DFT results

Q: What does PBE give for hcp elemental silver ((0001) in-plane biaxial strain of -1.2%) (remark: without LO-TO splitting)?
A: The highest Γ-point phonon frequency is 156 cm-1.

Task: estimate the MACE-MPA-0 (machine-learned potential) result for Ga2In2AsSb3 (space group Pm) (remark: without LO-TO splitting).
Answer: highest Γ-point phonon frequency 214 cm-1

Q: What does LDA give for trigonal Te (space group P3121) (+2.4% uniaxial strain along [1-100]) (remark: without LO-TO splitting)?
A: The highest Γ-point phonon frequency is 126 cm-1.
Experiment gives unstrained Te (crystalline tellurium, P3121) a highest zone-centre phonon of 142 cm⁻¹ (Raman scattering).

Task: estimate the MACE-MPA-0 (machine-learned potential) result for cobalt nickel boride (CoNiB) (space group Fmmm) (remark: without LO-TO splitting).
Answer: highest Γ-point phonon frequency 511 cm-1

Task: estimate the MACE-MPA-0 (machine-learned potential) result for ordered Sn0.5Ge0.25Si0.25 (space group P-4m2) (under biaxial strain of +1% in the (001) plane, other dimensions fixed) (remark: without LO-TO splitting).
Answer: highest Γ-point phonon frequency 284 cm-1

Q: What does PET-MAD-S 1.6+D3(BJ) (machine-learned potential) give for ordered CdSe0.5Te0.5 (space group R3m) (remark: without LO-TO splitting)?
A: The highest Γ-point phonon frequency is 174 cm-1.

Task: estimate the PBEsol result for lanthanum yttrium sulfide (LaYS3) (space group P3m1) (uniaxial strain ε = +0.5% along [11-20]) (remark: without LO-TO splitting).
Answer: highest Γ-point phonon frequency 288 cm-1

Q: What does LDA give for PbTiO3 (space group Pm-3m) (remark: without LO-TO splitting)?
A: The highest Γ-point phonon frequency is 508 cm-1.
Experiment gives PbTiO3 (tetragonal perovskite, P4mm) a highest zone-centre phonon of 626.8 cm⁻¹ (ceramic, 300 K, unpolarised Raman).

Task: estimate the PBE result for iron iridium nickel germanide (FeIr2Ni4Ge) (space group P4/mmm) (remark: without LO-TO splitting).
Answer: highest Γ-point phonon frequency 263 cm-1

Q: What does r2SCAN+rVV10 give for the Cu-Ni-Al compound Cu2NiAl (space group Fm-3m) (remark: without LO-TO splitting)?
A: The highest Γ-point phonon frequency is 321 cm-1.

Q: What does PET-OMat-S (machine-learned potential) give for Ga2AlAs3 (space group Imm2) (+3% biaxial strain in the (001) plane) (remark: without LO-TO splitting)?
A: The highest Γ-point phonon frequency is 328 cm-1.

Q: What does PET-MAD-S 1.6 (machine-learned potential) give for SiGe (space group Pmma) (remark: without LO-TO splitting)?
A: The highest Γ-point phonon frequency is 481 cm-1.
Experimentally, Si0.5Ge0.5 (diamond-type random alloy, Fd-3m) has a highest zone-centre phonon of 490 cm⁻¹ (film, 300 K, Raman scattering).

Q: What does PBE give for CdPbSeTe (space group Pmm2) (lattice parameters set to CdHgSeTe values) (remark: without LO-TO splitting)?
A: The highest Γ-point phonon frequency is 197 cm-1.

Q: What does RPBE give for CuAu-ordered In0.5Ga0.5Sb ((001) in-plane biaxial strain of +2%) (remark: without LO-TO splitting)?
A: The highest Γ-point phonon frequency is 186 cm-1.

Task: estimate the MACE-MPA-0 (machine-learned potential) result for hafnium molybdenum nitride (HfMoN2) (space group P4/nmm) (remark: without LO-TO splitting).
Answer: highest Γ-point phonon frequency 539 cm-1

Task: estimate the PET-OMAD-S (machine-learned potential) result for Pb5C3Ge2 (space group R3m) (remark: without LO-TO splitting).
Answer: highest Γ-point phonon frequency 526 cm-1

Task: estimate the r2SCAN result for the Ti-Ta-Al compound TiTaAl6 (space group P4/mmm) (remark: without LO-TO splitting).
Answer: highest Γ-point phonon frequency 364 cm-1

Task: estimate the MACE-MPA-0 (machine-learned potential) result for TaSbO5 (space group Pm) (remark: doubtful; without LO-TO splitting).
Answer: highest Γ-point phonon frequency 854 cm-1

Q: What does PBE give for tantalum tungsten silicide (TaWSi2) (space group P4/mmm) (remark: without LO-TO splitting)?
A: The highest Γ-point phonon frequency is 388 cm-1.

Q: What does PBE+D3(BJ) give for zinc germanium nitride (ZnGeN2) (space group P-6m2) (remark: without LO-TO splitting)?
A: The highest Γ-point phonon frequency is 636 cm-1.
When ZnGeN2 (Pna21) is measured, the highest zone-centre phonon is 785.9 cm⁻¹ (single crystal, polarized micro-Raman).

Task: estimate the PBE result for calcium sulphate (CaSO4) (space group F-43m) (uniaxial strain ε = +1% along [111]) (remark: without LO-TO splitting).
Answer: highest Γ-point phonon frequency 1057 cm-1
In the lab, unstrained CaSO4 (Cmcm) shows a highest zone-centre phonon of 1160 cm⁻¹ (Raman).

Q: What does PBEsol give for GeSiO4 (space group P21212) (-1.2% biaxial strain in the (100) plane) (remark: without LO-TO splitting)?
A: The highest Γ-point phonon frequency is 858 cm-1.

Task: estimate the PET-OMat-S (machine-learned potential) result for TiCo2Mn (space group Fm-3m) (remark: without LO-TO splitting).
Answer: highest Γ-point phonon frequency 253 cm-1

Q: What does GFN1-xTB (tight binding) give for β-tin Si (space group I41/amd) (-1.2% uniaxial strain along [110]) (remark: without LO-TO splitting)?
A: The highest Γ-point phonon frequency is 305 cm-1.
As measured, unstrained Si (diamond, Fd-3m) has a highest zone-centre phonon of 521 cm⁻¹ (Raman scattering).